DFT results

Compound	Symmetry	Method	Result	expt.
CdO (cadmium(II) oxide)	Fm3̄m	AM05	unit-cell parameter a 4.695 Å	a = 4.68 Å (cubic)
Ru₂TiGe	Fm3̄m	vdW-DF-cx	unit-cell parameter a 6.021 Å	a = 6.034 Å (polycrystal, 300 K, powder X-ray diffraction)
cadmium chromium selenide spinel	-	DFT (PBE)	unit-cell parameter a 10.858 Å	a = 10.755 Å (spinel)
Sr2Bi2O5	Pnma	PBE+D3	unit-cell parameter a 14.325 Å; unit-cell edge length b 6.195 Å; c 7.647 Å	a = 14.307 Å (powder XRD, on the paper's own axes)
CdCl2-type nickel(II) chloride	R3̄m	MS2	unit-cell parameter a 3.467 Å; c 18.535 Å	a = 3.483, c = 17.4 Å (diffraction)
NbMn₂ Laves phase	-	AM05	unit-cell parameter a 4.749 Å; c 7.787 Å	a = 4.891, c = 7.969 Å (MgZn2 type (C14))
Sr₃Cr₂O₈	R3̄m	BLYP	unit-cell parameter a 5.717 Å; c 20.377 Å	a = 5.572, c = 20.172 Å (trigonal R-3m, 300 K, powder XRD)
Cs₅P₅Se₁₂	P4̄	HSE06+D3	unit-cell parameter a 13.620 Å; c 7.428 Å	a = 13.968, c = 7.546 Å (292 K, diffraction)
L12 ScPt₃	Pm3̄m	B3LYP	unit-cell parameter a 4.035 Å	a = 3.954 Å (diffraction)
H₄B₂O₄ (bis-boronic acid)	P2₁/c	DFT (PBEsol)	unit-cell parameter a 7.851 Å; unit-cell edge length b 7.525 Å; c 7.627 Å; unit-cell angle β 121.84 degrees	-
KInS₂	C2/c	r2SCAN meta-GGA	unit-cell parameter a 11.077 Å; c 15.061 Å; unit-cell angle β 100.69 degrees	-
Y₂Mo₄O₁₅	P2₁/c	rev-vdW-DF2	unit-cell parameter a 6.810 Å; unit-cell edge length b 9.640 Å; c 10.575 Å; unit-cell angle β 105.50 degrees	a = 6.811, b = 9.583, c = 10.512 Å (monoclinic, single crystal, 293 K, single-crystal X-ray diffraction, on the paper's own axes)
Eu3In2P4	Pnnm	B3LYP	unit-cell parameter a 7.056 Å; unit-cell edge length b 16.260 Å; c 4.326 Å	a = 6.699, b = 16.097, c = 4.271 Å (90 K, diffraction, on the paper's own axes)
bismuthinite (bismuth(III) sulfide)	-	revTPSS	unit-cell parameter a 11.332 Å; unit-cell edge length b 3.988 Å; c 11.072 Å	a = 11.345, b = 3.994, c = 11.193 Å (diffraction, on the paper's own axes)
Mn₃Ta₂O₈	I4₁/a	r2SCAN meta-GGA	unit-cell parameter a 11.238 Å	a = 11.213, c = 9.772 Å (100 K, diffraction)
6H-perovskite Ba₃MgSb₂O₉	-	BLYP	unit-cell parameter a 5.989 Å; c 14.805 Å	a = 5.844, c = 14.409 Å (diffraction)